{"compound": "CdI2-type SnSe2", "system": "+1.5% [11-20] uniaxial strain", "method": "HSE06", "theoretical smallest direct gap [eV]": 1.225, "experiment": "unstrained SnSe2 (CdI2 type, P-3m1): smallest direct gap 1.97 eV (single crystal, 77 K, allowed direct transitions, optical absorption edge)"}
{"compound": "InGa2N3", "space_group": "P3m1", "method": "HSE06@PBE", "theoretical smallest direct gap [eV]": 1.571}
{"compound": "Te2MoO9", "space_group": "#164", "method": "SCAN", "theoretical smallest direct gap [eV]": 1.135}
{"compound": "ordered Ga0.625Al0.375N", "space_group": "#156", "method": "WC", "theoretical smallest direct gap [eV]": 2.462}
{"compound": "LiBiTi2O6", "space_group": "#146", "system": "(0001) biaxial strain, ε = -1%", "method": "HSE06", "theoretical smallest direct gap [eV]": 4.183}
{"compound": "BiCuSeO", "space_group": "#129", "system": "(110) biaxial strain, ε = -1%", "method": "PBEsol", "theoretical smallest direct gap [eV]": 0.399}
{"compound": "ordered Mg0.75Hg0.25S", "space_group": "#156", "system": "lattice parameters set to Cd3HgS4 values", "method": "HSE06@PBE", "theoretical smallest direct gap [eV]": 2.016}
{"compound": "Na2Zn2O3", "space_group": "#14", "system": "(100) biaxial strain, ε = -2.4%", "method": "HSE06@PBE", "theoretical smallest direct gap [eV]": 2.874}
{"compound": "HfSnS4", "space_group": "P-3m1", "method": "optB88-vdW", "theoretical smallest direct gap [eV]": 1.652}
{"compound": "SbGaN2", "space_group": "#156", "method": "HSE06", "theoretical smallest direct gap [eV]": 0.936}
{"compound": "alpha-Al2O3", "space_group": "#167", "method": "rSCAN", "theoretical smallest direct gap [eV]": 6.996, "experiment": "band gap 8.8 eV (α (sapphire))"}
{"compound": "ordered In0.75Ga0.25Se", "space_group": "#156", "method": "HSE06@PBE", "theoretical smallest direct gap [eV]": 0.869}
{"compound": "ordered GaTe0.25Se0.5S0.25", "space_group": "#156", "method": "LDA", "theoretical smallest direct gap [eV]": 0.569}
{"compound": "HgZn2Sn3P6", "space_group": "#115", "system": "(001) biaxial strain, ε = +1.5%", "method": "HSE06", "theoretical smallest direct gap [eV]": 0.676}
{"compound": "ScSbSe2Te", "system": "2D sheet", "method": "HSE06", "theoretical smallest direct gap [eV]": 1.039}
{"compound": "GeBiSbS4", "space_group": "R3m", "method": "vdW-DF-cx", "theoretical smallest direct gap [eV]": 0.234}
{"compound": "ordered Sn0.5Si0.5O2", "space_group": "#65", "method": "mBJ", "theoretical smallest direct gap [eV]": 3.434}
{"compound": "La2PbSnO6", "space_group": "R-3", "system": "on the lattice of La2PbTiO6", "method": "r²SCAN0", "theoretical smallest direct gap [eV]": 4.483}
{"compound": "La2LuAl3O9", "space_group": "Cmmm", "system": "at 1.5 GPa", "method": "r2SCAN", "theoretical smallest direct gap [eV]": 4.156}
{"compound": "MgTe", "space_group": "#216", "method": "GW (G0W0@PBE)", "theoretical smallest direct gap [eV]": 3.578, "experiment": "band gap 3.5 eV (quoted in the Experimental column of Table 1)"}
{"compound": "Bi3InSeTe5", "space_group": "Cm", "method": "HSE06@PBE", "theoretical smallest direct gap [eV]": 1.142}
{"compound": "Ga7As3Sb4", "space_group": "#8", "method": "r2SCAN", "theoretical smallest direct gap [eV]": 0.246}
{"compound": "TaSbO5", "space_group": "#107", "method": "PBE", "theoretical smallest direct gap [eV]": 1.821}
{"compound": "ordered Cd0.625Hg0.375Te", "space_group": "#8", "method": "PBE", "remark": "doubtful: the gap is so narrow that the bands may be crossed or inverted", "theoretical smallest direct gap [eV]": 0.026}
{"compound": "ordered Hf0.5Zr0.5S2", "space_group": "#115", "method": "WC", "theoretical smallest direct gap [eV]": 0.798}
{"compound": "K6ZnSe4", "space_group": "#186", "method": "HSE06@PBE", "theoretical smallest direct gap [eV]": 2.545}
{"compound": "CaAl2HfO6", "space_group": "#155", "method": "PBE0@PBE", "theoretical smallest direct gap [eV]": 6.348}
{"compound": "HfGeO4", "space_group": "P-4m2", "system": "at 5 GPa", "method": "PBEsol", "remark": "doubtful", "theoretical smallest direct gap [eV]": 1.258}
{"compound": "Zr3Sn3N8", "space_group": "#166", "method": "HSE06@PBE", "theoretical smallest direct gap [eV]": 2.969}
{"compound": "GaAl2As3", "space_group": "#44", "system": "under 3 GPa", "method": "HSE06@PBE", "theoretical smallest direct gap [eV]": 2.398}
{"compound": "In4Ga3As3Sb4", "space_group": "#8", "system": "under 1.5 GPa", "method": "r2SCAN", "theoretical smallest direct gap [eV]": 0.163}
{"compound": "PbTi2SnO6", "space_group": "#99", "system": "(110) biaxial strain, ε = +0.75%", "method": "HSEsol", "theoretical smallest direct gap [eV]": 2.942}